Simulation summary

[SevenNet-l3i5 (machine-learned potential)] monoclinic AsCo2Ga in P21, no. 4: VRH shear modulus G = 41.22 GPa, modulus of elasticity (Hill average) = 113.5 GPa, ν_VRH = 0.376, polycrystalline longitudinal sound velocity = 4.902 km s⁻¹, aggregate shear-wave velocity VS = 2.184 km s⁻¹, θD^el = 315.2 K
[PBE+D3(BJ)] rhombohedral F2I2KY in R3m, no. 160, 2D slab, 1-layer slab (remark: doubtful): vacuum work function = 6.5 eV
[PBE] rhombohedral AlInPSb in R3m, no. 160, Al_Sb (q = 0) center, 28-atom simulation cell: mean outward NN displacement Δr around the defect = -0.065 angstrom, largest host-atom relaxation distance = 0.596 angstrom
[r²SCAN+D3(BJ)] CdTeMoO6 in P-421m, sheet, 1 layer: ionisation energy = 8.3 eV
[PBEsol] orthorhombic Al2BGaNP3 in Amm2, no. 38: ω_max(Γ) of the simulation cell = 719.7 cm^-1, ΔE_mix vs. Amm2 Ga3BNP3 and Amm2 Al3BNP3 = 24.75 meV/atom
[PET-OMat-S (machine-learned potential)] tetragonal MoNTa in P4/nmm, no. 129, V_Ta (q = 0) center, 24 atoms per supercell, pure elements as reference: ΔEf = 2.5 eV
[PBE] tetragonal Co3Fe in P4/mmm, no. 123, (110) facet, 7.1-Å-thick slab: vacuum work function = 4.5 eV
[LDA] hexagonal S8TaW3 in P-6m2, no. 187: near-Fermi-level density of states (DOS, window half-width ≈ 0.4 eV) = 0.175 states/eV per atom
[PBE] NaTl-type lithium aluminide: atomic volume = 16 Å³/atom
[LAK] CoIrPdNi5Si8 in Pm (remark: doubtful: it includes the strain energy of another functional's geometry): E_form = -0.3 eV per atom
[r²SCAN] tetragonal ordered Mg0.5Cd0.5O in P4/mmm, no. 123, (110) facet, 11.5-Å-thick slab: calculated direct band gap = 2.423 eV
[MACE-MPA-0 (machine-learned potential)] tetragonal CoFe2Mn2 in I4mm, no. 107, Pd_Mn center (8-fold site), site fraction 1/10: energy of substitution = 0.5 eV
[r²SCAN] Ni3S2 in R32, (0001) surface, 4.8 Å film: near-Fermi-level density of states (DOS, window half-width ≈ 0.2 eV) = 1.167 states/eV per atom
[MACE-MPA-0 (machine-learned potential)] PdTe2 in P-3m1, (10-10) surface, 7.0 Å film: surface energy = 0.2 J m-2
[SevenNet-l3i5 (machine-learned potential)] hexagonal N4Nb3V in P-6m2, no. 187, (11-20) facet, 4.4-Å-thick slab: surface energy = 1.6 J m-2
[HSE06@PBE] reidite (ZrSiO4) in I41/a: calculated direct band gap = 6.534 eV
[PBE+D3(BJ)] InGa3S4 in P3m1, Cl substituting for S (site 2 of 4), 1 in 16: a = 3.647 angstrom, c-axis lattice parameter = 15.96 angstrom, avg. dopant–NN distance (3 neighbors) = 2.737 angstrom, ΔV/V (per-atom volumes) = 0.395 %
[PBEsol] trigonal AlInNSb in P3m1, no. 156: a = 3.869 angstrom, c-axis lattice parameter = 6.552 angstrom, density = 5.426 g/cm³, mean distance to the closest neighbouring atom = 2.154 angstrom, minimum nearest-neighbour distance = 1.865 angstrom
[PBEsol] monoclinic Mg4S2SeTe in Pm, no. 6: density = 2.959 g/cm³, mean distance to the closest neighbouring atom = 2.502 angstrom, a = 6.751 angstrom, b-axis length = 4.204 angstrom, c-axis lattice parameter = 14.55 angstrom, cell angle beta (conventional cell) = 90.04 deg
[PBEsol] monoclinic C6PbSi5 in Cm, no. 8: calculated widest band gap in the vicinity of the Fermi level = 0.557 eV, calculated HOMO-LUMO gap = 0.557 eV
[HSE06@PBE] CuPt-ordered GaP0.5As0.5, (11-20) facet, 3.9-Å-thick slab: calculated band gap = 2.4 eV [experiment: bulk GaP0.5As0.5 (alloy, F-43m): band gap = 2.0 eV (300 K)]
[r²SCAN] Na2CrO4 in Cmcm, neutral Na vacancy (4-fold site), 28-atom cell: calculated widest band gap in the vicinity of the Fermi level = 2.998 eV, calculated HOMO-LUMO gap = 0.000 eV
[PBEsol] RuO2 in P42/mnm, (100) surface, 6.7 Å film: surface energy = 1.7 J m-2
[LDA] rhombohedral bismuth telluride in R-3m, no. 166, 2D slab, number of layers: 2: electron affinity (EA) = 4.7 eV [experiment: Bi2Te3 (R-3m): electron affinity = 5.2 eV]